- Ni2 Sb1 Sn1 [P6̄m2]: r2SCAN electron-phonon resistivity at 300 K 7.8 μΩ·cm
- Ca1 Ga6 Pd1 [P4/mmm]: MACE-MPA-0 (machine-learned potential) enthalpy of formation -0.43 eV atom⁻¹
- C1 Li1 Ti2 [R3m]: PET-OMat-S (machine-learned potential) cell volume per atom 15.3 Å³ per atom
- Ag1 In1 Mn1 S3 [P1], (001)-plane biaxial strain: +1%: Hartree-Fock computed band gap 7.99 eV
- Au1 Bi2 O6 Ru1 [R3]: AM05 enthalpy of formation -0.82 eV atom⁻¹
- gamma-GeTe [Pnma]: LDA cell volume per atom 26.4 Å³ per atom; vs expt.: GeTe (Fm-3m): volume 27.27 Å³/atom (diffraction)
- zinc-blende ZnS [F4̄3m], (110) plane strained biaxially by +2%, remaining dimensions unchanged: r2SCAN E_strained − E_unstrained 8.321 meV/atom, average in-plane stress (tensile positive) 3.446 GPa
- Hf1 O6 Pb2 Ti1 [Cm]: MACE-MPA-0 (machine-learned potential) polycrystalline shear modulus in the Voigt-Reuss-Hill approximation 40.68 GPa, VRH-averaged elastic modulus E 108.2 GPa, highest Γ-point phonon frequency of the simulation cell 694.7 1/cm, energy relative to the composition-weighted average of PbHfO₃ and PbTiO₃ in their Ima2 forms 1.175 meV/atom, Poisson's ratio (Voigt–Reuss–Hill average) 0.329, vL (polycrystal) 4.394 km s⁻¹